Simulation summary

Compound	Symmetry	System	Functional	Result	experimental value
InAlS2Se	Cmc21	+3% biaxial strain in the (010) plane, other dimensions held	DD-r2SCANH	calculated smallest direct gap 2.924 eV	-
GaAl4BP6	Cm	+2% strain applied along the [010] axis	optB88-vdW	calculated smallest direct gap 1.158 eV	-
Ag2InAlS2TeSe	P1	-	TPSSh	calculated smallest direct gap 1.532 eV	-
C6N6O3	P21/c	at 4 GPa	TASK	calculated smallest direct gap 4.096 eV	-
cesium sodium gold antimonide CsNa2Au3Sb2	R-3m	-	HSE12	calculated smallest direct gap 1.144 eV; median optical transition energy 2.939 eV	-
argon (Ar)	Fm-3m	P = 2 GPa	SCAN	calculated smallest direct gap 9.765 eV	Ar (solid, Fm-3m) at ambient pressure: band gap 14.16 eV (4.2 K, exciton absorption series limit)
potassium thallium indium chloride K4TlInCl6	C2/m	(010) in-plane biaxial strain of +1.5%	BLYP	calculated smallest direct gap 3.617 eV	-
C4H4Cl2HgN2O	P21/c	at 6 GPa	optB86b-vdW	calculated smallest direct gap 2.796 eV	-
GaAlSe2	I4/mcm	+0.5% biaxial strain in the (001) plane	DFT-HSE06	calculated smallest direct gap 0.714 eV; elastic strain energy 0.199 meV atom⁻¹; average in-plane stress (tensile positive) 0.304 GPa	-
magnesium zinc oxide MgZn2O3	P3m1	-	GW (G₀W₀@HSE06)	calculated smallest direct gap 3.718 eV	MgZn2O3 (alloy, P63mc): band gap 3.99 eV (film, optical transmission)
lead cadmium zinc selenide PbCd2ZnSe4	Cm	(010) in-plane biaxial strain of -0.8%	DFT-HSE06	calculated smallest direct gap 2.007 eV; elastic strain energy 0.886 meV atom⁻¹; average in-plane stress (tensile positive) -0.513 GPa	-
beta-tellurium trioxide	-	under +6.75% shear between [1-100] and [11-20]	DFT-HSE06	calculated smallest direct gap 2.936 eV; elastic strain energy 21.63 meV atom⁻¹; stress in shear 8.887 GPa	-